Bi2WO6 (bismuth tungstate) (space group P2/c) by DFT-r2SCAN => formation energy per atom -1.8 eV/atom; vs observed: Bi2WO6 (Pca21): formation enthalpy -1441 kJ/mol (oxide-melt solution calorimetry)
YHfPt6 (space group R-3m) by DFT-r2SCAN => formation energy per atom -1.1 eV/atom
intermetallic SrLaNiSn (space group Pnma) by DFT-r2SCAN => formation energy per atom -0.5 eV/atom
intermetallic Ta3Al (space group Pm-3n) by DFT-PBEsol => formation energy per atom -0.1 eV/atom; vs observed: Ta3Al (phase not stated): formation enthalpy -37.2 kJ/mol (298 K, Knudsen effusion mass spectrometry)
calcium metagermanate wollastonite (space group P-1) by DFT-r2SCAN => formation energy per atom -2.5 eV/atom; vs observed: formation enthalpy -1285.3 kJ/mol (triclinic, 298 K)
cubic indium arsenide (space group F-43m) by HSEsol => formation energy per atom -0.3 eV/atom; vs observed: formation enthalpy -57.7 kJ/mol (ZnS type, 298 K)
barium yttrium fluoride Ba2YF7 (space group C2/c) by DFT-r2SCAN => formation energy per atom -4.3 eV/atom
Sc3Mo8N16 (space group P63/mmc) by DFT-r2SCAN => formation energy per atom -0.9 eV/atom